At the r2SCAN+U level, Ga2V4O9 (space group #15) (remark: without LO-TO splitting) shows a highest phonon wavenumber at q = 0 (without LO–TO splitting) of 688 cm⁻¹.

According to r2SCAN meta-GGA, Ba4InNbO8 (space group Cmmm) (remark: without LO-TO splitting) has a highest phonon wavenumber at q = 0 (without LO–TO splitting) of 769 cm⁻¹.

According to r2SCAN meta-GGA, PrHg (space group Pm-3m) (remark: without LO-TO splitting) has a highest phonon wavenumber at q = 0 (without LO–TO splitting) of 79 cm⁻¹.

At the r2SCAN+rVV10 level, CuTa2F12 (space group #2) (remark: without LO-TO splitting) shows a highest phonon wavenumber at q = 0 (without LO–TO splitting) of 738 cm⁻¹.

According to r2SCAN+rVV10, NiPSe3 (space group #12) (remark: without LO-TO splitting) has a highest phonon wavenumber at q = 0 (without LO–TO splitting) of 497 cm⁻¹.

According to r2SCAN meta-GGA, anti-NiAs-type RhB (remark: without LO-TO splitting) has a highest phonon wavenumber at q = 0 (without LO–TO splitting) of 568 cm⁻¹.

At the r2SCAN+rVV10 level, BaLaCuTeS2 (space group Cmcm) (remark: without LO-TO splitting) shows a highest phonon wavenumber at q = 0 (without LO–TO splitting) of 266 cm⁻¹.

According to r2SCAN+rVV10, GeO (space group #44) (remark: without LO-TO splitting) has a highest phonon wavenumber at q = 0 (without LO–TO splitting) of 643 cm⁻¹.

At the r2SCAN meta-GGA level, ThCu2 (space group #191) (remark: without LO-TO splitting) shows a highest phonon wavenumber at q = 0 (without LO–TO splitting) of 193 cm⁻¹.

At the r2SCAN meta-GGA level, M'-ErTaO4 (remark: without LO-TO splitting) shows a highest phonon wavenumber at q = 0 (without LO–TO splitting) of 820 cm⁻¹.

According to r2SCAN+rVV10, BiAlO3 (space group #148) (remark: without LO-TO splitting) has a highest phonon wavenumber at q = 0 (without LO–TO splitting) of 744 cm⁻¹.

According to r2SCAN meta-GGA, BaMn2P2 (space group #139) (remark: without LO-TO splitting) has a highest phonon wavenumber at q = 0 (without LO–TO splitting) of 310 cm⁻¹.

According to r2SCAN+rVV10, Cu(OH)F (space group #14) (remark: without LO-TO splitting) has a highest phonon wavenumber at q = 0 (without LO–TO splitting) of 3166 cm⁻¹.

At the r2SCAN meta-GGA level, Sr6Cr9O2S22 (space group R-3) (remark: without LO-TO splitting) shows a highest phonon wavenumber at q = 0 (without LO–TO splitting) of 761 cm⁻¹.

At the r2SCAN meta-GGA level, AlCr4S8 (space group F-43m) (remark: without LO-TO splitting) shows a highest phonon wavenumber at q = 0 (without LO–TO splitting) of 420 cm⁻¹.

At the r2SCAN+rVV10 level, wurtzite GaSb (remark: without LO-TO splitting) shows a highest phonon wavenumber at q = 0 (without LO–TO splitting) of 227 cm⁻¹. In experiments on GaSb (zinc blende, F-43m), the highest zone-centre phonon is 225.6 cm⁻¹ (Raman scattering).